We ran r²SCAN+SOC on trigonal CoAu2In2 [P3m1] and found that its net magnetic moment is 0.3 μB per atom.
When HfAl2F8 [C2/m] (-2% biaxial strain in the (010) plane) is calculated with GLLB-SC (remark: doubtful), the mean electron effective mass is 6.43 electron masses.
When Ga2Al4N3As3 [P3m1] is calculated with PET-OMAD-S (machine-learned potential) (remark: without LO-TO splitting), the highest zone-center phonon frequency is 697 cm⁻¹.
We ran PET-OMAD-S (machine-learned potential) on trigonal ordered Si0.25Ge0.75 [P3m1] and found that its volume is 22 Å³ per atom.
When PtSiS [Pca21] is calculated with MS-B86bl, the hole mass (harmonic mean over directions) is 0.389 m_e.
When orthorhombic Ti6InSn [Pmm2] is calculated with r2SCAN meta-GGA, the computed band gap is 0.0 eV.
When tetragonal ordered CeCoSi0.5Ge0.5H [P4mm] is calculated with SCAN+rVV10, the density of states within about 0.2 eV of the Fermi level is 0.776 states/eV per atom.
We ran DFT (PBEsol) on monoclinic Co2Pt2Ni3 [C2/m] and found that its net magnetic moment is 0.9 μB per atom.
We ran SevenNet-l3i5 (machine-learned potential) on orthorhombic Ca2TiSe4 [Cmmm] and found that its shear modulus (Hill average) is 20.07 GPa, its Young's modulus (Hill average) is 51.10 GPa, its Poisson's ratio (Hill average) is 0.273, its longitudinal speed of sound in a polycrystal is 4.127 km/s, its transverse speed of sound in a polycrystal is 2.306 km/s and its elastic Debye temperature is 252.0 K.
When tetragonal Sr3V2Se7 [I4/mmm] is calculated with HSE06 hybrid DFT, the largest spin moment on one atom is 1.717 μB.
When trigonal Hg2ZnSe3 [P-3m1] is calculated with rSCAN (remark: doubtful: it includes the strain energy of another functional's geometry), the formation energy is -0.3 eV per atom.
When monoclinic C2H8N4O3 [P2_1/c] (at a pressure of 2 GPa) is calculated with optB86b-vdW (remark: doubtful), the mean electron effective mass is 2.22 electron masses.
We ran DFT (PBEsol) on tetragonal CaAg6Sb2 [P4/mmm] and found that its bulk modulus is 75 GPa.
When orthorhombic ordered Sn0.25Ge0.125Si0.625 [Cmm2] is calculated with DFT (PBEsol), the formation energy is 0.1 eV per atom.
When trigonal Zr3Si5C8 [P3m1] is calculated with DFT (PBEsol), the mean electron effective mass is 0.85 electron masses.
When hexagonal VSe [P6_3/mmc] (uniaxially strained by +2.4% along [1-100], zero transverse strain) is calculated with DFT (PBEsol) (remark: not the ground state), the net magnetic moment is 1.1 μB per atom.
When rhombohedral Ge3Si4C3 [R3m] (+3% axial strain in the [11-20] direction) is calculated with PET-OMAD-S (machine-learned potential), the energy relative to the unstrained cell is 6.056 meV/atom and the uniaxial stress, positive in tension is 4.504 GPa.
When orthorhombic CdCu2O3 [Pmmn] is calculated with DFT (PBEsol), the volume is 12 Å³ per atom.
We ran LDA (VWN) on LiBC [P63/mmc] and found that its hole mass (harmonic mean over directions) is 0.618 m_e.
We ran DFT (PBEsol) on monoclinic ordered In0.25Ga0.5Al0.25As [Pm] (uniaxially strained by +1.5% along [100], zero transverse strain) and found that its energy relative to the unstrained cell is 1.858 meV/atom and its uniaxial stress, positive in tension is 1.726 GPa.
We ran PET-OMat-S+D3(BJ) (machine-learned potential) on C4H3BrN2 [P21/c] (at 6 GPa) (remark: doubtful: the cell isn't fully relaxed) and found that its volume is 10 Å³ per atom. Experimentally, C4H3BrN2 (P21/c) at ambient pressure has a volume of 12.61 Å³/atom (193 K, diffraction).
When Ba2GeS3 [C2/c] (on the lattice of Sr2GeS3) is calculated with r2SCAN meta-GGA, the onset of strong absorption (10 per μm) is 2.634 eV, the reflectance at 589 nm is 24.84 %, the refractive index at 589 nm is 2.987, the extinction coefficient at 589 nm is 0.001, the refractive index at 193 nm is 1.678 and the extinction coefficient at 193 nm is 1.340.
We ran HSE06 hybrid DFT on cubic ordered RbMg0.5Cd0.5F3 [Fm-3m] (+2% biaxial strain parallel to (001), zero out-of-plane strain) and found that its mean distance to the nearest neighbour is 2.256 Å, its shortest distance from Rb to its first shell of neighbours is 3.042 Å and its longest distance from Rb to its first shell of neighbours is 3.071 Å.
We ran PET-OMat-S (machine-learned potential) on triclinic ordered AgTe0.25Se0.25S1.5 [P1] and found that its volume is 24 Å³ per atom.